Computed values

HSE06@PBE predicts that CsPt2Se3 [R-3m, #166] has a computed minimum direct energy gap of 1.777 eV.
PBE predicts that a sheet of HfSSe (+0.8% uniaxial strain along a shortest lattice vector) has an electron affinity (EA) of 5.02 eV.
LDA gives Ni3Sn2Sb2 [Cm, #8] (under biaxial strain of +2% in the (001) plane) an atomic volume of 17.7 A^3/atom.
PBEsol predicts that Hf2Mo2CN3 [R-3m] has an atomic volume of 10.8 A^3/atom.
PBE predicts that CuAl2CGe [P3m1] has a ΔEf of 0.26 eV/atom.
PBEsol gives Ta4Nb2C3N3 [P-62m, #189] an atomic volume of 10.9 A^3/atom.
PET-MAD-S 1.6 (machine-learned potential) predicts that B5AlN6 [R3] (+2% uniaxial strain along [0001]) has an atomic volume of 6.7 A^3/atom.
LDA gives PbZrCO [P3m1, #156] (remark: doubtful: the gap is so narrow that the bands may be inverted) a direction-averaged hole mass mh (harmonic mean) of 1.879 m_0.
optB88-vdW gives KLiH2Te2 [Pm, #6] (+1.6% strain applied along the [001] axis) a direction-averaged hole mass mh (harmonic mean) of 0.802 m_0.
HSE06@PBE gives ordered Mg0.5Zn0.5Te [P-4m2, #115] (under biaxial strain of +2% in the (001) plane) a computed bandgap of 2.24 eV.
MACE-MPA-0 (machine-learned potential) predicts that Pb2TiSnO6 [P4mm, #99] has a frequency of the lowest Γ-point optical mode (negative values denote imaginary frequencies) of -92.94 cm-1.
PET-MAD-S 1.6 (machine-learned potential) gives Y2Se2HI [Pmm2] (+3% biaxial strain in the (010) plane) an atomic volume of 26.2 A^3/atom.
AM05 gives V4Zn5 [I4/mmm, #139] (under biaxial strain of +0.8% in the (001) plane) a D(E) averaged from about 0.2 eV below to about 0.2 eV above EF of 0.671 states/eV per atom.
PBEsol gives ordered In0.8Ga0.2P [Imm2, #44] a computed minimum direct energy gap of 0.684 eV. Measurements on In0.8Ga0.2P (alloy, F-43m) find a band gap of 1.54 eV (single crystal, 300 K, direct, absorption).
PBEsol gives marcasite-type ruthenium diphosphide [Pnnm, #58] (+2% strain applied along the [100] axis) a computed minimum direct energy gap of 0.925 eV.
PBEsol predicts that a 2D sheet of indium(II) telluride (InTe) (remark: without LO-TO splitting) has a top zone-centre optical mode of 206 cm-1.
r²SCAN gives hcp aluminium a bulk modulus of 89 GPa. Experimentally, Al (Fm-3m) has a bulk modulus of 70 GPa.
HSE06 predicts that beta-quartz germanium(IV) oxide [P6222, #180] has a computed minimum direct energy gap of 5.316 eV. Experimentally, GeO2 (rutile, P42/mnm) has a band gap of 4.68 eV (10 K, optical absorption).
r²SCAN gives a 2D sheet of Bi3SbTe6 an ionisation energy of 5.45 eV.
LAK predicts that Au2AgSn [P-6m2, #187] has a computed bandgap of 0.00 eV.
SevenNet-0 (machine-learned potential) predicts that Mn3Fe3Ga2 [Amm2, #38] (under biaxial strain of -3% in the (010) plane) has an atomic volume of 11.7 A^3/atom.
PET-OMat-S (machine-learned potential) predicts that TiNbSi4 [Amm2, #38] (+3% strain applied along the [001] axis) has an elastic strain energy of 6.546 meV/atom and a σ_uniaxial (tensile > 0) of 4.583 GPa.
PBEsol predicts that ordered Sn0.5Si0.5O2 [I-4m2, #119] has a unit-cell parameter a of 3.756 Å, a cell parameter along the c axis of 9.537 Å, a density of 5.203 g cm⁻³ and a nearest-neighbor distance averaged over all atoms of 1.834 Å.
MACE-MPA-0 (machine-learned potential) predicts that InGaS3 [R-3] has a bulk modulus of 79 GPa.